Simulation summary

radium beryllium arsenide (RaBe$_2$As$_2$) (space group I4/mmm) by r²SCANh -> formation enthalpy -0.74 eV atom⁻¹
In7Al8IrO24 (space group P-3m1) by r²SCANh -> formation enthalpy -2.49 eV atom⁻¹
Ni5Ir10Au3 (space group P4/mmm) by r²SCAN -> formation enthalpy 0.04 eV atom⁻¹
tristrontium silicate (space group I4/mcm) by r²SCAN -> formation enthalpy -3.22 eV atom⁻¹
ilmenite sodium bismuthate (space group R$\bar{3}$) by HSE06 -> formation enthalpy -1.10 eV atom⁻¹
Ti$_6$Ni$_{17}$Ge$_4$Si$_3$ (space group I4/mmm) by r²SCAN -> formation enthalpy -0.50 eV atom⁻¹
sodium nickel vanadium oxide (NaNiVO$_4$) (space group R$\bar{3}$) by r²SCAN+U -> formation enthalpy -2.06 eV atom⁻¹
indium molybdenum oxide (In$_2$Mo$_5$O$_{10}$) (space group P$\bar{1}$) by r²SCAN -> formation enthalpy -1.77 eV atom⁻¹
Mg2Tc(BF4)6 (space group R-3) by r²SCAN+rVV10 -> formation enthalpy -3.09 eV atom⁻¹
Dy$_{15}$H$_4$O$_{15}$F$_{11}$ (space group Cm) by r²SCAN -> formation enthalpy -3.79 eV atom⁻¹
zirconium nitride (Zr$_{32}$N$_{43}$) (space group C2/m) by r²SCAN -> formation enthalpy -1.75 eV atom⁻¹
CuPSe (space group Pbcn) by r²SCAN -> formation enthalpy -0.20 eV atom⁻¹
BeAs$_2$O$_6$ (space group C2/c) by r²SCAN+rVV10 -> formation enthalpy -1.62 eV atom⁻¹
aluminum metaborate (space group P6$_3$/mmc) by r²SCAN+rVV10 -> formation enthalpy -2.71 eV atom⁻¹
ScMg$_2$Ni intermetallic (space group Cmcm) by r²SCAN -> formation enthalpy -0.17 eV atom⁻¹
rubidium neptunium oxide (Rb$_2$NpO$_4$) (space group I4/mmm) by r²SCAN -> formation enthalpy -2.71 eV atom⁻¹
Mg$_4$B$_6$O$_{13}$ (space group I$\bar{4}$3m) by HSEsol -> formation enthalpy -2.77 eV atom⁻¹
BeAlPTe (space group R3m) by r²SCAN -> formation enthalpy -0.58 eV atom⁻¹
calcium cadmium oxide (Ca$_3$Cd$_2$O$_5$) (space group C2/m) by r²SCAN+rVV10 -> formation enthalpy -2.51 eV atom⁻¹
cesium cadmium fluoride (Cs$_5$Cd$_3$F$_{11}$) (space group P4/mmm) by r²SCAN+rVV10 -> formation enthalpy -2.81 eV atom⁻¹
YScGa$_4$ intermetallic (space group Imm2) by r²SCAN -> formation enthalpy -0.66 eV atom⁻¹
niobium vanadium telluride (Nb$_3$V$_2$Te$_4$) (space group Cm) by r²SCAN+rVV10 -> formation enthalpy -0.47 eV atom⁻¹
strontium niobium oxide (Sr$_3$Nb$_2$O$_7$) (space group I4/mmm) by r²SCAN -> formation enthalpy -3.07 eV atom⁻¹
karrooite (magnesium dititanate) by PBEsol -> formation enthalpy -3.07 eV atom⁻¹ [experiment: formation enthalpy = -2509 kJ/mol (298 K, NIST-JANAF thermochemical tables)]
MoGa$_6$Al$_7$Sb$_6$As$_7$F (space group R3) by r²SCAN+rVV10 -> formation enthalpy -0.27 eV atom⁻¹
silver aluminum oxide (Ag$_5$Al$_2$O$_4$) (space group P$\bar{3}$m1) by r²SCAN -> formation enthalpy -1.58 eV atom⁻¹
lutetium yttrium carbide (Lu$_2$Y$_2$C$_3$) (space group I2$_1$3) by r²SCAN+rVV10 -> formation enthalpy -0.47 eV atom⁻¹
PdCu$_2$Be$_6$ intermetallic (space group R$\bar{3}$m) by r²SCAN+rVV10 -> formation enthalpy -0.23 eV atom⁻¹
cesium barium strontium iodide (Cs$_2$BaSrI$_6$) (space group P2$_1$/c) by r²SCAN -> formation enthalpy -1.93 eV atom⁻¹
Zr2AlN (space group P63/mmc) by r²SCAN -> formation enthalpy -1.20 eV atom⁻¹
arsenic tritelluride (space group P2$_1$/c) by r²SCAN+rVV10 -> formation enthalpy 0.02 eV atom⁻¹ [experiment: As2Te3 (C2/m): formation enthalpy = -38 kJ/mol]
BaSr$_2$La$_9$Cu$_6$N$_{12}$ (space group C2/m) by r²SCAN -> formation enthalpy -1.05 eV atom⁻¹